Computed values

| formula | space group | system | measured | theory | remark | result |
|---|---|---|---|---|---|---|
| barium nickel silicide (BaNiSi2) | R3m, rhombohedral | - | - | GGA-PBEsol | - | elastic stiffness c13 45.00 GPa; elastic stiffness c33 110.9 GPa; elastic stiffness c44 36.47 GPa; direction-averaged ωp 3.539 eV; ab-plane unscreened plasma frequency 3.978 eV; c-axis Drude plasma frequency 2.434 eV |
| ordered Sn0.5Si2.5N4 | Pm, monoclinic | - | - | GGA-PBEsol | - | empirically predicted hardness HV 13.26 GPa; longitudinal wave speed cL in a polycrystal 8.786 km/s; S-wave velocity of the polycrystalline material 4.755 km/s; Debye temperature (elastic) 703.3 K |
| Mg6TeS5 | Pm, monoclinic | - | - | GGA-PBEsol | - | one-third of the trace of the high-frequency dielectric tensor 4.483; mean long-wavelength refractive index 2.117 |
| L12 TiRh3 | - | - | volume 13.96 Å³/atom (diffraction) | GGA-PBEsol | - | volume per atom 14 Å3/atom |
| WPt2 | Immm | -0.75% uniaxial strain along [100] | - | r²SCAN | without LO-TO splitting | top zone-centre optical mode 188 1/cm |
| In2Al2P3Bi | Amm2, orthorhombic | - | - | r²SCAN | - | ΔHf -0.3 eV atom⁻¹ |
| Nb-Co-Cu compound Nb3Co2Cu | P-3m1, trigonal | +2% uniaxial deformation along [11-20], cell otherwise fixed | - | MACE-MPA-0 (machine-learned potential) | - | strain energy 4.696 meV/atom; uniaxial stress (+ tensile, − compressive) 5.085 GPa |
| V-W-Os compound V4WOs | Cmmm, orthorhombic | - | - | r²SCAN | - | ρ_calc 11.72 g cm⁻³; average nearest-neighbor distance ⟨dNN⟩ 2.603 angstrom; a 4.254 angstrom; b lattice parameter 9.036 angstrom; unit-cell edge length c 4.258 angstrom; ⟨dNN⟩ (Os site, 8-fold coordination) 2.610 angstrom |